Calculated properties

formula	space group	system	theory	result	lab value
VCo6Ge6	P6/mmm	on the lattice of HfCo6Ge6	r2SCAN	net spin moment 0.65 μ_B/atom	-
Sr2La2NiW2O12	R-3m	-	r2SCAN	ρ 7.426 g cm⁻³; average distance from each atom to its closest neighbor 2.069 Å; lattice constant a 5.567 Å; length of lattice vector c 26.78 Å; Ni-site bond length averaged over the 6 nearest neighbours 2.007 Å	-
PtPd2NiGe4	#6	-	SOGGA	theoretical Eg 0.00 eV	-
T′-type La3Ni2O6	-	at 2 GPa	PBEsol+DMFT	max. long-lived d moment (PM state) 1.390 μ_B; largest equal-time local magnetic moment of any d shell 1.603 μ_B	-
Sr3Ca3Ge10	C2	-	r2SCAN	ρ 4.739 g cm⁻³; average distance from each atom to its closest neighbor 2.811 Å; lattice constant a 7.995 Å; b-axis lattice constant 9.814 Å; length of lattice vector c 9.909 Å; conventional unit-cell parameter β 90.12 deg	-
Tl2PbBr4	C2/m	-	r2SCAN+rVV10	theoretical minimum vertical band gap 2.579 eV	-
Li2CrBr4	#12	+1.6% biaxial strain in the (010) plane	HSE06	lattice constant a 8.076 Å; b-axis lattice constant 10.61 Å; length of lattice vector c 4.033 Å; ρ 3.712 g cm⁻³; average distance from each atom to its closest neighbor 2.587 Å; shortest Li–X distance (X in the first shell) 2.661 Å	-
inverse Heusler Fe2CoGe	-	-2% biaxial strain in the (110) plane	PBEsol	net spin moment 1.24 μ_B/atom	unstrained Fe2CoGe (F-43m): saturation moment per atom 1.35 μB (polycrystal, 5 K, SQUID magnetometry at 5 T)
NiIn5	#140	-1.5% biaxial strain in the (001) plane	r2SCAN	lattice strain perpendicular to the (001) planes 1.852 %	-
TiAlO3	#148	+1.5% biaxial strain in the (0001) plane	r2SCAN	average DOS within approximately ±0.2 eV of the Fermi level 0.406 states/eV per atom; electron spin polarization in an energy window around EF 100 %; largest atomic spin magnetic moment 0.861 μ_B; strain energy 5.728 meV/atom; mean in-plane normal stress in the tension-positive convention 6.548 GPa	-
Pd5Ag	#12	-1% biaxial strain in the (001) plane	PET-OMat-S (machine-learned potential)	cell volume per atom 15.5 A^3/atom	-
CoB2O4	#15	spins up-up-down-down	HSE06	net spin moment 0.00 μ_B/atom	-